Calculated properties

Within MACE-MPA-0 (machine-learned potential), Ca2CuSbO4 (P4/mmm, tetragonal) (remark: without LO-TO splitting) is found to have a highest zone-center phonon frequency of 411 cm⁻¹.

Within PET-MAD-S 1.6 (machine-learned potential), In5ScN6 (Cm, monoclinic) (remark: without LO-TO splitting) is found to have a highest zone-center phonon frequency of 600 cm⁻¹.

MoRh (R-3m) (-1% biaxial strain in the (0001) plane) was studied in PBEsol (remark: without LO-TO splitting), where its highest zone-center phonon frequency equals 189 cm⁻¹.

Within PBE+D3(BJ), CdZnAsBr (R3m, rhombohedral) (remark: without LO-TO splitting) is found to have a highest zone-center phonon frequency of 249 cm⁻¹.

Within r2SCAN, TaW2 (Fmmm) (+1.5% biaxial strain in the (001) plane, other dimensions held) (remark: without LO-TO splitting) is found to have a highest zone-center phonon frequency of 186 cm⁻¹.

InGaSeTe (R3m, rhombohedral) was studied in MACE-MPA-0+D3(BJ) (machine-learned potential) (remark: without LO-TO splitting), where its highest zone-center phonon frequency equals 236 cm⁻¹.

Within PET-OMAD-S (machine-learned potential), ZrPtPd2Ge2 (P2/m, monoclinic) (remark: without LO-TO splitting) is found to have a highest zone-center phonon frequency of 234 cm⁻¹.

Within PET-OMat-S (machine-learned potential), ordered In0.4Ga0.6P (R3m, rhombohedral) (remark: without LO-TO splitting) is found to have a highest zone-center phonon frequency of 362 cm⁻¹.

LiNbO3-type MgTiO3 was studied in MACE-MPA-0 (machine-learned potential) (remark: without LO-TO splitting), where its highest zone-center phonon frequency equals 787 cm⁻¹. Experiment gives MgTiO3 (R-3) a highest zone-centre phonon of 714 cm⁻¹ (powder, 293 K, Raman spectroscopy).

fluorite-type LuH2 (+1.5% biaxial strain in the (110) plane, other dimensions held) was studied in PET-OMAD-S (machine-learned potential) (remark: without LO-TO splitting), where its highest zone-center phonon frequency equals 1242 cm⁻¹. In the lab, unstrained LuH2 (Fm-3m) shows a highest zone-centre phonon of 1200 cm⁻¹ (powder, Raman spectroscopy).

CoPd2Si6 (I4/mmm, tetragonal) was studied in PET-OMat-S (machine-learned potential) (remark: without LO-TO splitting), where its highest zone-center phonon frequency equals 364 cm⁻¹.

Within LDA, B2 CsBr (+2.4% biaxial strain in the (110) plane) (remark: without LO-TO splitting) is found to have a highest zone-center phonon frequency of 86 cm⁻¹. Experimentally, unstrained CsBr (Pm-3m) has a highest zone-centre phonon of 76.39 cm⁻¹ (measured phonon dispersion).